Simulation summary

formula & space group & system & functional & remark & result & measured \\
\hline
orthorhombic Pt$_{2}$NiAg$_{2}$Cu$_{7}$ & Pmm2 & - & PW91 & - & calculated band gap E$_{g}$ 0.00 eV & - \\
NbMo3N4 & P-6m2 & - & PET-MAD-S 1.6 (machine-learned potential) & - & G$_{VRH}$ 164.6 GPa; polycrystalline Young's modulus (Hill) 409.0 GPa; elastic stiffness constant C$_{11}$ 432.1 GPa; elastic stiffness constant C$_{12}$ 167.8 GPa; elastic stiffness constant C$_{13}$ 156.3 GPa; elastic stiffness constant C$_{33}$ 569.9 GPa & - \\
wurtzite boron monophosphide & - & -1% (0001) biaxial strain & LDA & - & m$_{e}$* 0.33 mₑ & unstrained BP (zincblende, F-43m): electron mass 0.67 m_e (300 K) \\
orthorhombic Au$_{2}$PbPSb & Amm2 & +1.5% (001) biaxial strain & PBE & - & mean atomic volume 27.2 A^3/atom & - \\
monoclinic Cs$_{2}$Cu$_{2}$Cl$_{3}$Br$_{3}$ & Cm & +0.8% uniaxial deformation along [010] & LDA & - & maximum spin magnetic moment on a single atom 0.000 Bohr magnetons & - \\
cubic perovskite strontium hafnium oxide & - & - & PBEsol & - & D$_{calc}$ 7.591 g/cm^3; a 4.096 angstrom; shortest Hf nearest-neighbor distance 2.048 angstrom & a = 4.08 Å (perovskite, cubic perovskite cell); SrHfO3 (perovskite): density 7.74 g/cm³ (from unit-cell volume) \\
tetragonal NaLiGa$_{2}$Te$_{4}$ & P$\bar{4}$2c & - & HSE06 & - & calculated band gap E$_{g}$ 1.63 eV & - \\
TaW2ReS8 & P2/m & - & r2SCAN+D3(BJ) & - & calculated band gap E$_{g}$ 0.00 eV & - \\
trigonal Ga$_{2}$AlP$_{2}$N & P3m1 & -1.5% biaxial strain parallel to (11$\bar{2}$0), zero out-of-plane strain & MACE-MPA-0+D3(BJ) (machine-learned potential) & - & E(ε) − E(0) 5.738 meV atom⁻¹; mean biaxial stress (tension positive) -3.731 GPa & - \\
monoclinic TiNb$_{2}$TaO$_{8}$ & Pm & +3.6% biaxial strain parallel to (010), zero out-of-plane strain & SevenNet-0 (machine-learned potential) & - & E(ε) − E(0) 32.35 meV atom⁻¹; mean biaxial stress (tension positive) 9.757 GPa & - \\
trigonal CdZnS$_{2}$ & P3m1 & - & PBE & - & mean atomic volume 23.0 A^3/atom & - \\
cubic perovskite barium metatitanate & - & +1.6% (001) biaxial strain & r2SCAN & - & mean atomic volume 13.0 A^3/atom & unstrained BaTiO3 (Pm-3m): volume 12.87 Å³/atom (diffraction) \\
monoclinic In$_{2}$GeSiO$_{7}$ & Cm & -1.2% (010) biaxial strain & PBE & - & m$_{e}$* 0.29 mₑ & - \\
tetragonal HfMoS$_{4}$ & P$\bar{4}$m2 & in the unit cell of HfZrS$_{4}$ & PBE & - & magnetic moment 0.33 μB per atom & - \\
tetragonal ordered MgS0.25Se0.25Te0.5 & P-42m & - & r2SCAN & - & mean atomic volume 28.7 A^3/atom & - \\
In3GaSe3S & P3m1 & - & LDA & doubtful: the gap is so narrow that the bands may be inverted & m$_{h}$* (harmonic average over directions) 0.090 mₑ & - \\